When a (100) slab of cerium oxide (CeO₂) (space group I4₁/amd, No. 141) (6.4 Å thick film) is calculated with revPBE+D3(BJ) (remark: doubtful: it includes the strain energy of another functional's geometry), the surface energy is 0.80 J/m2. As measured, CeO2 (Fm-3m) has a mean surface energy of 0.86 J/m² (surface enthalpy, hydrated surface, averaged over facets, calorimetry on nanoparticles).
When ScYO3 (space group R3c) is calculated with DFT-LDA, the mean electronic relative permittivity is 4.597, the long-wavelength refractive index (mean over directions) is 2.144 and the birefringence (extraordinary less ordinary index) is -0.070.
We ran GFN1-xTB (tight binding) on Sn substituting for As (site 2 of 2) in B5N3As2 (space group R3m) (25% Sn) and found that its density of states within about 0.4 eV of the Fermi level is 0.150 states/eV per atom.
When the (11-20) surface of CsRbH2 (space group R-3m) (10.7 Å film) is calculated with DFT (PBEsol), the computed smallest direct gap is 2.063 eV.
We ran DFT (PBEsol) on a substitutional nickel impurity at the cobalt site (Ni_Co) in cobalt fluoride (CoF₂) (space group P4₂/mnm, No. 136) (1 of 8 replaced) and found that its net spin moment of the cell is 1 μB and its largest spin moment on one atom is 2.566 μB.
We ran PBE+D4 on As₄S₃Se₃ (space group Cm, No. 8) (remark: doubtful) and found that its hole mass (harmonic mean over directions) is 0.671 m_e.
When a neutral nitrogen interstitial (Nᵢ) in β-N₄Si₃ (calculated in a cell of 28 atoms) is calculated with HSE06@PBE, the computed gap between filled and empty levels is 2.227 eV, the net spin moment of the cell is 1 μB and the largest spin moment on one atom is 0.162 μB.
We ran DFT (PBEsol) on AsGa₂In₂PSb₂ (space group Cm, No. 8) and found that its volume is 27.6 Å³/atom.
We ran DFT (PBE) on a (101̄0) slab of lonsdaleite (C) (space group P6₃/mmc, No. 194) (d_slab = 4.4 Å, hydrogen termination) and found that its distance between the film's outermost nuclei other than H is 2.851 Å and its shortest distance between two atoms other than H is 1.533 Å.
We ran r2SCAN meta-GGA on a (001) slab of GeSiW (space group Cmcm, No. 63) (7.0 Å thick film) and found that its work function is 4.41 eV.
When a (101) slab of tetragonal HfO₂ (11.9 Å thick film) is calculated with SevenNet-l3i5 (machine-learned potential), the surface energy is 1.07 J/m2.
We ran DFT (PBE) on a (110) slab of NiCu₃ intermetallic (space group Pmmm, No. 47) (6.2 Å thick film) (remark: doubtful) and found that its density of states within about 0.2 eV of the Fermi level is 0.495 states/eV per atom.
When the (100) surface of In4GaBi5 (space group I-4m2) (9.6 Å film) is calculated with r2SCAN meta-GGA (remark: doubtful: it includes the strain energy of another functional's geometry), the surface energy is 0.32 J/m2.
When a substitutional tellurium impurity at the antimony site (Te_Sb) (next to 4 Ga) in As₄Ga₃In₃Sb₂ (space group P3m1, No. 156) (1 of 6 replaced) is calculated with DFT (PBEsol) (remark: doubtful), the substitution energy is 0.14 eV.
We ran DFT (PBEsol) on a (0001) slab of MnFe₂Ni₉ intermetallic (space group P3̄m1, No. 164) (12.1 Å thick film) and found that its mean distance to the nearest neighbour is 2.442 Å, its distance between the film's outermost nuclei is 10.03 Å and its shortest distance between two atoms is 2.423 Å.
We ran DFT (PBEsol) on a neutral nitrogen vacancy (V_N) (site 2 of 7) in scandium indium gallium nitride (Sc₃In₃GaN₇) (space group Cm, No. 8) (calculated in a cell of 42 atoms) (remark: doubtful) and found that its net spin moment of the cell is 0.001 μB and its largest spin moment on one atom is 0.000 μB.
When Bi substituting for In in rock-salt InP (space group Fm-3m) (1 in 16) is calculated with r2SCAN meta-GGA, the lattice constant a is 5.515 Å, the mean distance from the doped site to its 6 nearest neighbours is 2.818 Å and the change in volume per atom is 1.125 %.
When CoNiGeSi (space group P21) is calculated with SevenNet-l3i5 (machine-learned potential) (remark: without LO-TO splitting), the highest zone-center phonon is 386 cm-1.
When BiSb₃Te₆ (space group Pm, No. 6) is calculated with PET-OMat-S+D3(BJ) (machine-learned potential), the bulk modulus is 30 GPa. In the lab, Bi0.5Sb1.5Te3 (alloy, R-3m) shows a bulk modulus of 43.7 GPa (initial sample before powdering, 4 mass% excess Te, ultrasonic).
When Fe₃Co₂Ni intermetallic (space group Cmmm, No. 65) is calculated with PET-OMat-S (machine-learned potential), the shear modulus (Hill average) is 56.48 GPa and the Young's modulus (Hill average) is 152.7 GPa.
When a substitutional scandium impurity at the hafnium site (Sc_Hf) in rock salt HfN (space group Fm3̄m, No. 225) (1 of 27 replaced) is calculated with DFT (PBE), the density of states within about 0.4 eV of the Fermi level is 0.279 states/eV per atom.
When Fe substituting for Co (site 1 of 2) in LiCo2 (space group P63/mmc) (1 in 24) is calculated with DFT (PBEsol), the lattice constant a is 4.672 Å, the lattice constant c is 7.555 Å, the mean distance from the doped site to its 6 nearest neighbours is 2.351 Å and the change in volume per atom is 0.185 %.
When Sc2CuAl (space group Fm-3m) is calculated with LDA (VWN), the computed band gap is 0.00 eV.
We ran DFT (PBE) on a (100) slab of Hg₂MgSTe₂ (space group Imm2, No. 44) (8.9 Å thick film) and found that its ionization potential is 5.27 eV.
We ran vdW-DF-cx on Zr2N (space group P42/mnm) and found that its density of states within about 0.2 eV of the Fermi level is 0.515 states/eV per atom.
When zinc tin oxide (ZnSnO₃) (space group C2/m, No. 12) is calculated with PBE+D3, the computed band gap is 0.47 eV. In experiments on ZnSnO3 (phase not stated), the band gap is 3.5 eV (1e+20 carriers per cm³).
When a (110) slab of zirconium titanium silicide (ZrTiSi₄) (space group F222, No. 22) (8.5 Å thick film) is calculated with DFT-LDA (remark: doubtful: it includes the strain energy of another functional's geometry), the surface energy is 2.35 J/m2.
We ran DFT (PBEsol) on a substitutional tin impurity at the antimony site (Sn_Sb) (next to 2 Al and 2 Ga) in gallium aluminum antimonide (GaAl₂Sb₃) (space group Imm2, No. 44) (1 of 15 replaced) and found that its lattice constant a is 4.347 Å, its lattice constant b is 13.01 Å, its lattice constant c is 6.173 Å, its mean distance from the doped site to its 4 nearest neighbours is 2.630 Å and its change in volume per atom is 0.021 %.
When half-Heusler ZrNiSn (space group F-43m) is calculated with DFT (PBEsol), the lattice constant a is 6.070 Å. Experimentally, it has a = 6.121 Å (powder XRD).
When a (111) slab of cuprite-type Ag₂O (10.9 Å thick film) is calculated with PET-MAD-S 1.6 (machine-learned potential), the surface energy is 0.66 J/m2.
When In₆Sn intermetallic (space group C2/m, No. 12) is calculated with DFT (PBEsol), the shortest distance between two atoms is 3.190 Å.
When SiCO4 (space group Cc) is calculated with DFT (PBE), the formation energy is -1.76 eV/atom.